At the HSE06 level, LuCuO3 (space group Pnma, no. 62) shows a volume of 11.0 Å³ per atom. According to r2SCAN, Ba3ScInN4 (space group P2_1/m, no. 11) has an energy of formation of -0.85 eV per atom. According to r2SCAN, ScZrTa3C5 (space group R3m, no. 160) has a bulk modulus of 277 GPa. According to r²SCAN+rVV10, Al2SnAs2 (space group Amm2, no. 38) has a volume of 24.2 Å³ per atom. At the PBEsol level, B20 FeGe (space group P213) shows a largest atomic moment of 1.09 μB, a magnetisation of 0.49 T, a size of the spin polarisation at Fermi level of 82 % and a lead of parallel spins over the best other order of 24 meV per magnetic atom. As measured, FeGe (P213) has an ordered moment of 1 μB (cubic B20, for Fe, quoted from earlier work) and a saturation moment per atom of 0.5 μB (cubic B20). According to r²SCAN+U, NiAs2O6 (space group P-31m, no. 162) has a bulk modulus of 175 GPa. At the r²SCAN+U level, Ni2IrO5 (space group P2_1/c, no. 14) shows a volume of 9.8 Å³ per atom. At the r2SCAN level, YGaMoO6 (space group P-6c2, no. 188) shows a net moment of 0.00 μB per atom. According to HSE06, Cs10Pt3Ge4 (space group I-42m, no. 121) has a computed least direct gap of 1.53 eV and a computed band gap with spin-orbit coupling of 1.48 eV. According to r2SCAN, BaMnNi3ZnGaGeAs (space group P4/nmm, no. 129) has a bulk modulus of 75 GPa. According to the learned potential PET-MAD, at its own relaxed structure and not DFT's, La2BN3 (space group Pmmn, no. 59) has a volume in a learned potential, at its own relaxed structure of 16.44 Å³ per atom, a formation energy in a learned potential, at its own relaxed structures of -1.542 eV per atom and an energy above rivals in a learned potential, at its own relaxed structures of 43 meV per atom. According to r2SCAN, ScIn5O4 (space group P4/nmm, no. 129) has an energy of formation of -1.64 eV per atom. At the r2SCAN level, CaSnCl6 (space group R-3, no. 148) shows a volume of 26.6 Å³ per atom. At the r2SCAN level, HfO2 (space group Pbcn) shows a computed least direct gap of 5.32 eV. Measurements on HfO2 (monoclinic, P21/c) find a smallest direct gap of 5.61 eV (powder, 300 K, diffuse reflectance). At the r²SCAN+rVV10 level, InAlSe3 (space group P6_1, no. 169) shows a density of 4.74 g/cm³ and a cohesive energy of 3.75 eV/atom. At the r²SCAN+rVV10 level, Sc2Bi (space group P4/nmm) shows a volume of 24.2 Å³ per atom.